Calculations on corundum-type In₂S₃ with DFT (PBE) yield a cell volume per atom of 22.9 Å3/atom. Measurements on it find a volume of 21.83 Å³/atom (diffraction).

Calculations on wurtzite AlSb with revPBE yield a cell volume per atom of 30.5 Å3/atom. Measurements on AlSb (F-43m) find a volume of 28.86 Å³/atom (diffraction).

With DFT (PBE), we obtain for triclinic Pb₄AsTe₂Br (No. 2) (atomic ordering with P-1 symmetry) a cell volume per atom of 33.8 Å3/atom.

Calculations on YCo3B2 (P6/mmm) with MACE-MPA-0 (machine-learned potential) yield a cell volume per atom of 10.8 Å3/atom. Measurements on it find a volume of 11.18 Å³/atom (diffraction).

With DFT (PBE), we obtain for KNO3 (R3m) (+3% uniaxial strain along [1-100]) a cell volume per atom of 16.7 Å3/atom. Experimentally, unstrained KNO3 (R3m) has a volume of 15.92 Å³/atom (diffraction).

With DFT-LDA, we obtain for hexagonal TiS (No. 194) ((0001) in-plane biaxial strain of +0.75%) a cell volume per atom of 14.1 Å3/atom. When unstrained TiS (P63/mmc) is measured, the volume is 15.18 Å³/atom (diffraction).

Calculations on rhombohedral Zn₂SnGeO₆ (No. 146) ((0001) in-plane biaxial strain of -1%) with PET-OMAD-S (machine-learned potential) yield a cell volume per atom of 10.5 Å3/atom.

Calculations on Zr4IrCu3 (P4/mmm) with revPBE yield a cell volume per atom of 17.9 Å3/atom.

With SevenNet-l3i5 (machine-learned potential), we obtain for tetragonal Pb₂SnTiO₆ (No. 99) a cell volume per atom of 13.8 Å3/atom.

Calculations on ScAlN2 (C2/m) (-3% uniaxial strain along [001]) with DFT (PBEsol) yield a cell volume per atom of 9.6 Å3/atom.

Calculations on Cd2HfZrO6 (P4/mmm) with SevenNet-0 (machine-learned potential) yield a cell volume per atom of 14.0 Å3/atom.

With r2SCAN meta-GGA, we obtain for B27 TiSi ((001) in-plane biaxial strain of +2.4%) a cell volume per atom of 15.3 Å3/atom.

With r2SCAN meta-GGA, we obtain for Ti3Ta2Nb3C4 (P3m1) (+3.6% biaxial strain in the (0001) plane) a cell volume per atom of 14.4 Å3/atom.

Calculations on rhombohedral Ag₂TaNbO₆ (No. 146) with DFT (PBE) yield a cell volume per atom of 12.5 Å3/atom.

Calculations on Pb2MoWO8 (I-4) with PET-OMat-S (machine-learned potential) yield a cell volume per atom of 15.6 Å3/atom.

Calculations on rock salt NaBr (No. 225) with WC yield a cell volume per atom of 26.3 Å3/atom. In experiments on it, the volume is 26.65 Å³/atom (305 K, diffraction).

With DFT (PBE), we obtain for tetragonal WTeO₆ (No. 99) a cell volume per atom of 13.9 Å3/atom.

With DFT (PBE), we obtain for tetragonal Ca₅Ni₂Ag (No. 140) a cell volume per atom of 26.5 Å3/atom.

Calculations on In3Sb2As (P3m1) with SevenNet-0 (machine-learned potential) yield a cell volume per atom of 34.2 Å3/atom.

Calculations on orthorhombic HfZrN₂ (No. 59) ((001) in-plane biaxial strain of -1%) with SevenNet-0 (machine-learned potential) yield a cell volume per atom of 11.9 Å3/atom.

With EAM (force field), we obtain for orthorhombic AgAl₃ (No. 65) (+0.8% uniaxial strain parallel to [010]) a cell volume per atom of 16.7 Å3/atom.

With PET-OMAD-S (machine-learned potential), we obtain for TaNbO5 (I4mm) a cell volume per atom of 18.8 Å3/atom.

Calculations on cubic ZrS₂ (No. 205) with DFT-LDA yield a cell volume per atom of 20.1 Å3/atom.

Calculations on rhombohedral AlIn₃PSb₃ (No. 160) with DFT (PBEsol) yield a cell volume per atom of 30.6 Å3/atom.